First-principles data

* TaCu₃Te₂Se₂ [Cmm2], bands: hse06, direction: fastest, kelvin: 300, field: 100, length: 50, mass: 1.1: ensemble Monte Carlo (on r2SCAN's valleys corrected by HSE06, with an input set by hand) (remark: with an input chosen by hand) peak drift velocity vp of electrons 0.15 10⁷ cm/s, applied field needed to bring electrons to 90% of their highest drift velocity 95 kV/cm, electron velocity roll-off from the peak field Ep to 2E_p 6 %, electron drift velocity under an applied field of 100 kV/cm 0.14 10⁷ cm/s, average electron energy at 100 kV/cm 0.072 eV, average electron velocity over the first 50 nm at 100 kV/cm 0.14 10⁷ cm/s
* V2Cu [P21/m]: r2SCAN maximum local moment m_max 1.02 μ_B, saturation magnetic polarisation Js 0.00 T, magnitude of the spin polarization at the Fermi level 0.00 %, magnetic energy difference ΔE = E_other − EFM (lowest-energy other order) -38 meV per magnetic atom
* strontium zirconium trioxide [Cmcm]: HSE06 volume per atom 13.8 A^3/atom [measured: SrZrO3 (Pnma): volume 13.79 Å³/atom (diffraction)]
* K2Au3 [Immm]: r2SCAN shear elastic modulus 17 GPa, modulus of elasticity 44 GPa
* Sn5Te6 [R-3m], temperature: 300: Boltzmann equation in PET-MAD, on a structure that the potential relaxed and DFT didn't MLIP-BTE average phonon linewidth normalized by frequency at 300 K 2.02 %, coherence fraction κC/κL at 300 K (MLIP, BTE) 12.49 %, relative weight of the four-phonon channel in the scattering of phonons that carry heat, from MLIP-based Boltzmann transport at 300 K 11.7 %, thermal-conductivity-weighted median phonon mean free path at 300 K from the BTE with a machine-learning interatomic potential 13.9 nm
* Fe₂MnGe₃ [Cmmm], (1 1 0) facet: r2SCAN surface formation energy 1.41 J m-2
* ZrGeTe₄ [Cmc2₁], wavelength: 940, thickness: 600, diameter: 5, bias: 1.2, gap: HSE06, bands: hse06: AMSET (on HSE06's bands) electron mobility in the photodiode 151.8 cm2/V·s, μp in the photodiode 176.8 cm2/V·s
* Ag₃Mg₄ [I4/mmm], (1 0 5) facet: r2SCAN surface formation energy 0.99 J m-2